Computed values

Within diffusion Monte Carlo on cohesion (with LDA's fixed nodes), high-temperature clinoenstatite (MgSiO3) (C2/c) is found to have an E_coh (DMC) of 6.05 eV atom⁻¹.
Cu4Zr3Ge4 (Immm) was studied in r2SCAN, where its total magnetic moment per atom equals 0.00 μB per atom.
the Ga3MnMg2 (110) surface (Cmcm) was studied in r2SCAN, where its work function Φ equals 3.92 eV.
Within HSE06, HP-Bi2O3 is found to have a total magnetic moment per atom of 0.00 μB per atom.
Within G₀W₀@r2SCAN, before the exciton, C20H19O4NS (P1) is found to have a calculated QP gap Eg (G₀W₀, no e–h interaction) of 5.04 eV.
Mn4Zr3Ge4 (Immm) was studied in r2SCAN, where its formation energy equals -0.57 eV atom⁻¹.
IrNiZr (Imma) was studied in r2SCAN, where its G-modulus equals 97 GPa and its tensile modulus equals 254 GPa.
WCs2Se4 (Pnma) was studied in r2SCAN+rVV10, where its atomic volume equals 36.1 Å³ per atom.
In the lab, Fe2BaO4 (Cmc21) shows an ordered moment of 3.74 μB (gamma, stuffed tridymite, orthorhombic Cmc2_1, for Fe, 300 K, neutron powder diffraction). Fe2BaO4 (Cmc21) was studied in HSE06, where its largest atomic magnetic moment equals 3.70 μ_B, its saturation magnetization equals 0.00 T and its energy advantage of parallel spin alignment over the best alternative arrangement equals -307 meV per magnetic atom.
Within r2SCAN, Cu3VSe2S2 (Cmm2) is found to have a G-modulus of 26 GPa and a tensile modulus of 65 GPa.
Within diffusion Monte Carlo on cohesion (with LDA's fixed nodes), carlfriesite (CaTe3O8) is found to have an E_coh (DMC) of 3.90 eV atom⁻¹.
Sn2MnLu2 (P4/mbm) was studied in r2SCAN, where its G-modulus equals 46 GPa and its tensile modulus equals 114 GPa.
Within r2SCAN+rVV10, defect chalcopyrite In2ZnTe4 is found to have a formation energy of -0.47 eV atom⁻¹.
TlSbTe2 (R-3m) was studied in r2SCAN, where its calculated energy band gap equals 0.32 eV.
Within HSE06, Cs4AsH (C2/c) is found to have an atomic volume of 46.8 Å³ per atom.
NbZr2 (P4/nmm) was studied in r2SCAN, where its formation energy equals 0.07 eV atom⁻¹.